Calculated properties

[WC] hafnium zirconium tin oxide HfZrSnO6 [P3m1, No. 156]: computed Eg^dir = 2.918 eV
[PBE] intermetallic CoFe [Pm-3m, No. 221] (remark: doubtful): DOS near EF (about ±0.2 eV) = 3.033 states/eV per atom, average electron speed at the Fermi level = 1.766 10⁵ m/s, maximum atom-resolved spin moment = 0.991 Bohr magnetons; vs experiment: ordered moment = 2.9 μB (for Fe)
[PBE] Y2Al3N5 [R-3m]: hole eff. mass (directional harmonic avg.) = 0.426 m_e
[MACE-MPA-0 (machine-learned potential)] AgCrSSe [R3m], at 3 GPa: V/N = 19.4 Å³/atom
[MACE-MPA-0 (machine-learned potential)] lanthanum manganese cobalt silicide La2MnCoSi2 [P-4m2, No. 115], +1.2% uniaxial deformation along [110]: E(ε) − E(0) = 0.966 meV atom⁻¹, stress along the uniaxial loading direction (positive for tension) = 1.250 GPa
[PBE] gallium telluride GaTe, two-dimensional structure, isotropic in-plane strain of +0.8%: minimum optical phonon frequency ω_min at the Γ point (imaginary modes negative) = 43.30 cm^-1
[MACE-MPA-0 (machine-learned potential)] intermetallic EuPdCdIn [F-43m, No. 216]: minimum optical phonon frequency ω_min at the Γ point (imaginary modes negative) = 42.19 cm^-1
[PBE+U] gadolinium iron silicide Gd2Fe5Si8 [P-3m1, No. 164]: computed gap between occupied and unoccupied bands at the sampled k-points (may overestimate the band gap, reported as 0 below 0.1 eV) = 0.00 eV
[PET-MAD-S 1.6 (machine-learned potential)] Cd1 Hg3 S1 Te3 [Pmm2, No. 25]: isotropic shear modulus μ (Hill approximation) = 12.71 GPa, isotropic Young's modulus in the Voigt–Reuss–Hill (VRH) scheme = 34.61 GPa, Poisson's ratio (Hill) = 0.361, isotropic aggregate VP = 2.866 km s⁻¹, speed of sound (shear waves, polycrystal) = 1.335 km s⁻¹, ΘD (elastic) = 139.8 K
[PBE+SOC] Ge2 Pt3 Si1 Ti3 [P3m1, No. 156], biaxial ε∥ = +1%, (0001) plane: computed Eg^dir = 1.157 eV
[LAK] hafnium zirconium titanium oxide HfZr2TiO8 [C222, No. 21], biaxial ε∥ = +1%, (001) plane: computed Eg^dir = 3.562 eV
[PBEsol] lead lanthanum tantalum oxide Pb3LaTa3O12 [R3m, No. 160], +2% uniaxial deformation along [0001]: hole eff. mass (directional harmonic avg.) = 0.858 m_e, E(ε) − E(0) = 2.494 meV atom⁻¹, stress along the uniaxial loading direction (positive for tension) = 3.149 GPa
[PBEsol] C2 Ge7 Pb3 [Cm, No. 8]: formation enthalpy = 0.59 eV per atom
[LDA] WC-type NbN, biaxial ε∥ = -3.6%, (10-10) plane: V/N = 10.0 Å³/atom; vs experiment: unstrained NbN (P-6m2): volume = 10.44 Å³/atom (diffraction)
[PBE0] As2 Pb1 Si1 [R3m, No. 160], at p = 1.5 GPa (remark: doubtful: the step to a band edge, which was taken from another method's bands, may not hold here): computed bandgap = 0.58 eV
[r2SCAN] In2 S2 Te1 [I41md, No. 109]: hole eff. mass (directional harmonic avg.) = 2.206 m_e